DFT results

Crystal	Space group	Case	Functional	Remark	Result	observed
Cu2InGaS4	I-42m	-	HSE	-	calculated widest gap near the Fermi level 1.477 eV; calculated gap between filled and empty levels 1.477 eV	-
cubic O4Sc2Sr	Fd-3m	-	HSE	-	calculated widest gap near the Fermi level 5.312 eV; calculated gap between filled and empty levels 5.312 eV	-
triclinic ordered Hf0.25Zr0.75SSe	P1	-	M11	-	calculated widest gap near the Fermi level 5.727 eV; calculated gap between filled and empty levels 5.727 eV	-
monoclinic CdO6Zn5	Pm	Zn-site Y (site 4 of 5), sublattice concentration 1/10	HSE	-	calculated widest gap near the Fermi level 1.768 eV; calculated gap between filled and empty levels 0.000 eV	-
tetragonal BaLa2O5Pd	P4/mbm	-	TPSSh	-	calculated widest gap near the Fermi level 3.683 eV; calculated gap between filled and empty levels 3.683 eV	-
triclinic Ca2CuF8Sr	P-1	-	HSE	doubtful	calculated widest gap near the Fermi level 5.409 eV	-
monoclinic Cd2Hg2Te7Zn3	Cm	neutral Cd-on-Hg antisite (site 2 of 2), 42 atoms per supercell	HSE	-	calculated widest gap near the Fermi level 1.068 eV; calculated gap between filled and empty levels 1.068 eV	-
tetragonal Mg2O3Zn	P42/mmc	-	LDA	-	calculated widest gap near the Fermi level 2.139 eV; calculated gap between filled and empty levels 2.139 eV	-
monoclinic AsFeO4	C2	Fe-site Mn, sublattice concentration 1/4	HSE	-	calculated widest gap near the Fermi level 3.795 eV; calculated gap between filled and empty levels 3.795 eV; net spin moment of the cell 1 μB; largest spin moment on one atom 4.168 μB	-
MgHgSe2	I-42d	neutral Mg vacancy, 32-atom cell	HSE	-	calculated widest gap near the Fermi level 1.515 eV; calculated gap between filled and empty levels 0.000 eV	-
tetragonal As4CdGa2Sn	I-42m	Sn-site Sc, sublattice concentration 1/5	r2SCAN+rVV10	-	calculated widest gap near the Fermi level 0.502 eV; calculated gap between filled and empty levels 0.000 eV	-
orthorhombic Bi2O5Sr2	Pnma	Bi-site Si (site 2 of 2), sublattice concentration 1/8	HSE	-	calculated widest gap near the Fermi level 1.230 eV; calculated gap between filled and empty levels 1.208 eV; net spin moment of the cell 1 μB; largest spin moment on one atom 0.172 μB	-
rhombohedral Ag3AsO4	R3c	Ag-site Au, sublattice concentration 1/12	HISS	-	calculated widest gap near the Fermi level 2.214 eV; calculated gap between filled and empty levels 2.214 eV	undoped Ag3AsO4 (P-43n): band gap = 1.6 eV (powder)
tetragonal Cu2S4SnZn	P-42c	Sn-site Ge, sublattice concentration 1/4	HSE	-	calculated widest gap near the Fermi level 1.518 eV; calculated gap between filled and empty levels 1.518 eV	-
double perovskite La2LiO6Sb	-	-	r2SCAN+rVV10	-	calculated widest gap near the Fermi level 4.977 eV; calculated gap between filled and empty levels 4.977 eV	-
rhombohedral B2O6RaSn	R-3	neutral vacancy on the Sn sublattice, 40 atoms per supercell	PBEsol0	-	calculated widest gap near the Fermi level 3.694 eV; net spin moment of the cell 4 μB; largest spin moment on one atom 0.395 μB	-